| Crystal | Space group | System | measured | Method | Computed band gap [eV] |
|---|---|---|---|---|---|
| La$_2$PtAl | R3m, No. 160 | (11-20) facet, 6.8 Å thick layer | - | HSE06 hybrid DFT | 0.00 |
| GeO2 | Pna21 | - | GeO2 (rutile, P42/mnm): band gap 4.68 eV (10 K, optical absorption) | BEEF-vdW | 3.80 |
| MgCd$_3$SSe$_3$ | Cm, No. 8 | (010) facet, 10.6 Å thick layer | - | HSEsol | 2.56 |
| La$_2$Pd$_6$B | R-3m, No. 166 | (0001) facet, 5.1 Å thick layer | - | DFT (PBEsol) | 0.00 |